- C5Si3 (P3m1): GFN1-xTB (tight binding) calculated bandgap energy 1.09 eV
- Ti₂IrNiSi₂ (Pmn2₁): r²SCAN calculated bandgap energy 0.00 eV
- InI (Cmcm), (001) surface, 14.1 Å thick film: HSE calculated bandgap energy 2.04 eV
- Rb12IClBr10 (C2/m): PBEsol+D3 calculated bandgap energy 3.63 eV
- NiSi (Pmmn), (100) surface, 7.4 Å thick film: GGA-PBE calculated bandgap energy 0.00 eV; vs measured: bulk NiSi (Pnma): band gap 0 eV (metallic, no gap)
- MgZnO2 (R-3m), (11-20) surface, 9.0 Å film: GGA-PBE calculated bandgap energy 1.13 eV; vs measured: Mg0.5Zn0.5O (alloy): band gap 4.5 eV (film, metastable solid solution)
- HfPtS4 (P2/m): LDA (remark: doubtful: the cell's symmetry or starting geometry may have kept it from a lower structure) calculated bandgap energy 0.56 eV
- Ta₂VMoO₆ (R3): vdW-DF calculated bandgap energy 0.00 eV
- PbSnO₂ (P4/nmm), ultrathin sheet, 1L nanosheet: r²SCAN+D3(BJ) calculated bandgap energy 2.88 eV
- BiSbTe₃ (R3m), ultrathin sheet, 3-layer-thick film: PBEsol+D3(BJ) calculated bandgap energy 0.31 eV
- Cu₃TaSeS₃ (R3m): GGA-PBEsol calculated bandgap energy 1.76 eV
- MnP-type NiGe, (100) surface, 8.0 Å thick film: GGA-PBEsol calculated bandgap energy 0.00 eV
- InScAl₂O₆ (P2₁/c), (010) surface, 7.7 Å thick film: HSE calculated bandgap energy 4.01 eV
- Cs₄CdAsP (R3m), (11-20) surface, 9.3 Å thick film: HSE06@PBE calculated bandgap energy 0.87 eV
- Zr₂TiSnN₄Cl₄ (Fmm2), ultrathin sheet, 2-layer-thick film: HSE calculated bandgap energy 2.43 eV
- ScGaAl₂O₆ (Cm): r²SCANh calculated bandgap energy 5.45 eV
- Sn₄S₅Se₃ (Pm): r²SCAN+rVV10 calculated bandgap energy 0.70 eV; vs measured: SnS1.25Se0.75 (alloy, P-3m1): optical gap 1.71 eV (300 K, piezoreflectance)
- GaAs, (110) film, about 10 Å thick, with Sb for the outermost As: HSE06@PBE calculated bandgap energy 0.90 eV
- In₂SeS (P3m1), ultrathin sheet, 4-layer-thick film: vdW-DF-C09 calculated bandgap energy 0.83 eV
- BaPbCaWO₆ (I-4): r²SCANh calculated bandgap energy 3.83 eV
- TaNbO₅ (P2₁/m), (010) surface, 3.8 Å thick film: HSE06@PBE calculated bandgap energy 4.70 eV
- MoSSe (P-3m1): PBE0@PBE calculated bandgap energy 1.68 eV; vs measured: MoSSe (Janus 1H monolayer, P3m1): optical gap 1.75 eV (monolayer, 77 K, photoluminescence)
- α-GeSe, ultrathin sheet, 2-layer-thick film: HSE06@PBE calculated bandgap energy 1.48 eV; vs measured: GeSe (Pnma): band gap 1.26 eV (nanostructure, 4 layers, diffuse reflectance)
- ZnTe (F-43m): GLLB-SC calculated bandgap energy 2.10 eV; vs measured: band gap 2.26 eV
- SiGeO₄ (C222₁): r²SCAN calculated bandgap energy 5.20 eV
- Sc₂InGaAl₂N₆ (Amm2): GGA-PBEsol calculated bandgap energy 0.65 eV
- BN (P-6m2), ultrathin sheet, 4-layer-thick film: PW91 calculated bandgap energy 4.34 eV; vs measured: BN (P-6m2): optical gap 6.1 eV (film, 1 layer, 10 K, deep-UV reflectance and photoluminescence)
- WMoSe₄ (Pmmn), ultrathin sheet, 1L nanosheet: HSEsol calculated bandgap energy 2.07 eV; vs measured: Mo0.5W0.5Se2 (monolayer, P63/mmc): optical gap 1.63 eV (monolayer, 12 K, photoluminescence)
- Be₆TeS₅ (Cm): GGA-PBEsol calculated bandgap energy 2.24 eV
- Ni₂Cu₃ (C2/m), (100) surface, 3.6 Å thick film: GGA-PBEsol calculated bandgap energy 0.00 eV
- tetragonal SrTiO3 (I4/mcm): LDA+U calculated bandgap energy 2.18 eV; vs measured: band gap 3.22 eV (perovskite, single crystal, 8 K, photoluminescence)
- CoNiSi4 (P4/mmm): GGA-PBE calculated bandgap energy 0.00 eV